DFT results

formula; space group; system; functional; result; observed
rhombohedral Sn₂Se₃S; #166; -; DFT (PBE); calculated energy gap 0.36 eV; -
chalcopyrite LiGaSe₂(1 1 0) surface; -; 10.4 Å film; DFT-LDA; calculated E_g (direct) 2.219 eV; bulk LiGaSe2 (I-42d): band gap = 3.3 eV (powder, diffuse reflectance)